SiBiTe3 [R-3], two-dimensional crystal, number of layers: 1 by rVV10 => calculated band gap 1.32 eV; vs expt.: bulk SiBiTe3 (R-3): band gap = 0.25 eV (infrared absorption edge)